PbSnHfRuO6 (F-43m) by DFT (PBEsol) -> density ρ 9.076 g/cm3, mean nearest-neighbour distance 2.141 Å, lattice parameter along the a axis 8.007 Å, average Ru-site bond length (6 nearest neighbors) 1.957 Å
Zn2SSe (P3m1), -1.5% biaxial strain in the (0001) plane by DFT (PBEsol) -> harmonic mean of the directional hole effective masses 0.355 m_0, strain-induced change in total energy 4.551 meV per atom, average of the two in-plane principal stresses (tension taken as positive) -2.218 GPa
PdPt2Ni9 (Cmmm) by DFT-LDA -> D(E) averaged from about 0.4 eV below to about 0.4 eV above EF 1.628 states/eV per atom, electron spin polarization in an energy window around EF -50.30 %, max. atomic spin moment ms 0.679 μB
HfTi2O6 (C2), +4.5% shear strain between [010] and [100] by PET-OMat-S (machine-learned potential) -> strain-induced change in total energy 2.262 meV per atom, stress in shear 0.744 GPa
rock-salt MnO (Fm-3m) by r2SCAN meta-GGA (remark: not the ground state) -> D(E) averaged from about 0.2 eV below to about 0.2 eV above EF 0.037 states/eV per atom, electron spin polarization in an energy window around EF 42.03 %, max. atomic spin moment ms 4.547 μB; vs experiment: ordered moment = 4.7 μB (rock-salt, for Mn)
NaCl-type InTe by PBE+D3(BJ) -> mean atomic volume 30 Å^3/atom; vs experiment: volume = 29.22 Å³/atom (diffraction)
TiMo (Cmmm) by DFT-LDA -> mean atomic volume 15 Å^3/atom
CaSrTa2O6 (P4/mmm) by DFT (PBE) -> E_f -2.9 eV per atom
WMoS2Se2 (Cm), +1.5% biaxial strain in the (100) plane by PET-OMAD-S+D3(BJ) (machine-learned potential) -> strain-induced change in total energy 6.631 meV per atom, average of the two in-plane principal stresses (tension taken as positive) 3.939 GPa
B3Al2P3As2 (Imm2) by PET-MAD-S 1.6 (machine-learned potential) -> B0 109 GPa
AgGaSSe (Pc), P1 order with 50% unlike pairs by PET-OMAD-S (machine-learned potential) -> polycrystalline transverse sound velocity 1.831 km s⁻¹, θD^el 217.4 K
PbSi4C5 (R3m) by HSE06 hybrid DFT -> calculated bandgap energy 1.0 eV